Relaxed structures from a DFT study of InSb (F-43m) with O on 1.56% of the Sb sites (2.3×10²⁰ cm⁻³); periodic array of neutral dopants, at the undoped r2SCAN+rVV10 lattice

They can include metastable forms, forms that only their symmetry keeps from distorting, and reference structures, such as a clean host or a free molecule. Many lattices were held, and may come from another functional.

A doped cell (64 In, 1 O and 63 Sb atoms), relaxed in r2SCAN on the undoped crystal's lattice:
128
Lattice="0 13.0415 13.0415 13.0415 0 13.0415 13.0415 13.0415 0" pbc="T T T"
In 3.214 3.251 0.047
In 6.522 6.52 0.001
In 9.791 9.828 0.047
In 13.049 13.034 0.016
Sb 4.885 4.884 1.637
Sb 8.157 8.157 1.637
Sb 1.535 1.638 1.725
Sb 11.404 11.506 1.725
In 6.518 3.252 3.268
In 3.214 6.474 3.27
In 9.789 6.524 3.268
In 6.567 9.828 3.27
In 13.049 9.798 3.253
In 16.285 13.034 3.253
In 10.06 13.321 3.54
In 12.762 16.023 3.54
Sb 4.873 1.63 4.891
Sb 1.535 4.796 4.883
Sb 8.149 4.892 4.891
Sb 4.891 8.151 4.873
Sb 11.411 8.169 4.891
Sb 8.246 11.506 4.883
Sb 14.577 11.506 4.898
O 11.411 14.672 4.891
In 12.762 13.321 6.242
In 10.06 16.023 6.242
In 6.518 0.008 6.513
In 9.78 3.262 6.522
In 6.516 6.526 6.517
In 13.034 6.524 6.513
In 3.265 9.776 6.517
In 9.774 9.798 6.528
In 16.255 9.828 6.511
In 6.537 13.034 6.528
In 16.285 16.309 6.528
In 13.049 19.546 6.528
Sb 14.665 8.157 8.144
Sb 17.926 11.418 8.144
Sb 11.419 11.506 8.056
Sb 8.246 14.679 8.056
Sb 14.577 14.664 8.056
Sb 11.404 17.837 8.056
Sb 8.149 1.63 8.152
Sb 4.889 4.89 8.15
Sb 11.411 4.892 8.152
Sb 1.629 8.149 8.15
Sb 8.152 8.153 8.15
Sb 4.892 11.412 8.15
In 13.032 9.828 9.734
In 16.255 13.051 9.734
In 6.567 16.292 9.734
In 9.791 19.516 9.734
In 9.789 0.008 9.784
In 13.034 3.252 9.784
In 3.26 6.521 9.781
In 9.785 6.526 9.786
In 16.301 6.52 9.78
In 6.521 9.781 9.781
In 19.563 9.782 9.78
In 3.265 13.045 9.786
In 9.774 13.034 9.765
In 13.049 16.309 9.765
In 19.557 16.298 9.786
In 13.038 22.818 9.786
Sb 11.411 1.63 11.429
Sb 8.152 4.89 11.413
Sb 14.665 4.884 11.417
Sb 4.891 8.151 11.411
Sb 11.429 8.151 11.411
Sb 17.932 8.151 11.411
Sb 1.629 11.412 11.413
Sb 8.152 11.412 11.41
Sb 14.665 11.418 11.406
Sb 21.199 11.418 11.417
Sb 4.891 14.689 11.411
Sb 11.411 14.672 11.394
Sb 17.932 14.654 11.411
Sb 8.157 17.926 11.406
Sb 14.671 17.931 11.41
Sb 11.394 21.192 11.411
In 6.521 6.521 13.041
In 3.26 9.781 13.041
In 9.785 9.776 13.037
In 16.301 9.782 13.043
In 6.516 13.045 13.037
In 13.034 13.049 13.038
In 9.789 16.294 13.038
In 16.307 16.298 13.037
In 13.038 19.567 13.037
In 13.032 6.474 13.088
In 19.609 13.051 13.088
In 22.815 16.309 13.058
Sb 8.152 8.149 14.672
Sb 14.665 8.145 14.678
Sb 4.889 11.412 14.672
Sb 11.411 11.41 14.67
Sb 17.938 11.418 14.678
Sb 8.149 14.672 14.67
Sb 14.673 14.672 14.67
Sb 11.411 17.933 14.67
Sb 17.934 17.931 14.672
Sb 14.671 21.194 14.672
Sb 11.419 4.796 14.767
Sb 21.287 14.664 14.767
In 13.034 9.778 16.31
In 9.78 13.04 16.301
In 16.305 13.049 16.31
In 13.043 16.303 16.301
In 19.579 16.309 16.295
In 22.815 19.546 16.295
In 16.307 19.567 16.305
In 19.557 22.818 16.305
Sb 11.411 8.133 17.932
Sb 8.149 11.41 17.932
Sb 14.673 11.41 17.932
Sb 11.411 14.672 17.932
Sb 17.95 14.672 17.932
Sb 21.287 17.837 17.94
Sb 14.673 17.933 17.932
Sb 17.932 21.192 17.95
In 9.789 9.778 19.554
In 13.043 13.04 19.563
In 16.305 16.294 19.554
In 19.609 19.516 19.553
Sb 11.411 11.41 21.194
Sb 14.673 14.672 21.194
Sb 17.938 17.926 21.186
Sb 21.199 21.187 21.186
